Calculated properties

Task: estimate the DFT-PBEsol result for Sn3PbSe4 (space group Pm-3m).
Answer: polycrystalline shear modulus in the Voigt-Reuss-Hill approximation 30.32 GPa, polycrystalline Young's modulus (Hill) 77.28 GPa, Γ-point frequency of the computational cell's topmost phonon branch 110.8 cm⁻¹, mixing enthalpy with respect to Fm-3m PbSe and Fm-3m SnSe 5.819 meV atom⁻¹, ν_VRH 0.274 and aggregate compressional wave velocity VP 3.784 km s⁻¹

Q: What does PET-OMAD-S (machine-learned potential) give for pyrite-type NiAs2 (space group Pa-3) (remark: without LO-TO splitting)?
A: The highest optical phonon frequency at Γ is 272 cm⁻¹.

Task: estimate the DFT (r2SCAN) result for TaWGe4 (space group P4/mmm).
Answer: DOS within ~0.2 eV of EF 0.262 states/eV per atom, polycrystalline shear modulus in the Voigt-Reuss-Hill approximation 143.3 GPa, polycrystalline Young's modulus (Hill) 338.3 GPa, elastic tensor component C11 297.5 GPa, elastic tensor component C12 130.3 GPa and elastic tensor component C13 87.80 GPa

Task: estimate the PET-OMAD-S (machine-learned potential) result for LiGa (space group Fd-3m).
Answer: polycrystalline shear modulus in the Voigt-Reuss-Hill approximation 25.96 GPa, polycrystalline Young's modulus (Hill) 65.36 GPa, elastic tensor component C11 61.58 GPa, elastic tensor component C12 36.91 GPa, elastic tensor component C44 42.51 GPa and ν_VRH 0.259

Task: estimate the DFT-PBEsol result for chalcopyrite CuGaTe2.
Answer: elastic tensor component C33 78.86 GPa, elastic tensor component C44 35.31 GPa, ν_VRH 0.296, aggregate compressional wave velocity VP 3.905 km s⁻¹, polycrystalline shear wave velocity 2.102 km s⁻¹ and elastic-constant Debye temperature TD 233.4 K
In experiments on it, the longitudinal speed of sound is 3.817 km/s, the transverse speed of sound is 2.12 km/s (by ultrasonic pulses) and the Debye temperature is 183 K (chalcopyrite).

Q: What does DFT-PBEsol give for InN ((0001)-plane biaxial strain: -2.4%)?
A: The elastic-constant Debye temperature TD is 367.6 K.
As measured, unstrained InN (P63mc) has a Debye temperature of 660 K (calorimetric, fit over narrow temperature range, heat capacity Debye fit).

Task: estimate the DFT-PBEsol result for VZrC2 (space group P-6m2).
Answer: volumetric mass density 5.422 g/cm³, average nearest-neighbour interatomic distance 2.120 Å, unit-cell parameter a 3.672 Å, lattice parameter c 4.360 Å and average of the 5 shortest interatomic distances from the Zr site 2.144 Å

Q: What does MEAM (force field) give for Pd ((001)-plane biaxial strain: +0.75%)?
A: The V/N is 14.8 Å³/atom.
Experimentally, unstrained Pd (Fm-3m) has a volume of 14.75 Å³/atom (diffraction).

Q: What does DFT-PBEsol give for Al (5 GPa)?
A: The V/N is 15.3 Å³/atom.
When Al (Fm-3m) at ambient pressure is measured, the volume is 16.60 Å³/atom (diffraction).

Q: What does DFT-PBE give for Ge?
A: The V/N is 24.0 Å³/atom.
When it is measured, the volume is 22.64 Å³/atom (298 K, diffraction).

Task: estimate the DFT (r2SCAN) result for KSe3Br (space group R3m) (remark: doubtful).
Answer: formation energy -0.46 eV per atom

Q: What does DFT-PBEsol give for α-rhombohedral B ((0001) plane strained biaxially by -3%, remaining dimensions unchanged)?
A: The average nearest-neighbour interatomic distance is 1.696 Å, the minimum first-shell coordination distance d_min of B is 1.650 Å and the maximum first-shell bond length around boron is 1.901 Å.

Q: What does DFT (r2SCAN) give for β-PbO2 (space group P42/mnm) (at 1.5 GPa)?
A: The V/N is 14.0 Å³/atom.
Experimentally, PbO2 (P42/mnm) at ambient pressure has a volume of 13.88 Å³/atom (diffraction).

Task: estimate the DFT-PBEsol result for CdZnS2 (space group P-4m2).
Answer: elastic tensor component C13 59.94 GPa, elastic tensor component C33 91.38 GPa, elastic tensor component C44 33.99 GPa, ν_VRH 0.343, aggregate compressional wave velocity VP 4.702 km s⁻¹ and polycrystalline shear wave velocity 2.299 km s⁻¹

Q: What does DFT-PBEsol give for delafossite LaCuO2 (space group R-3m)?
A: The V/N is 17.7 Å³/atom.
Measurements on LaCuO2 (R-3m) find a volume of 18.10 Å³/atom (diffraction).

Q: What does DFT-PBE give for MgO (4.5 GPa)?
A: The electron band mass is 0.35 m₀.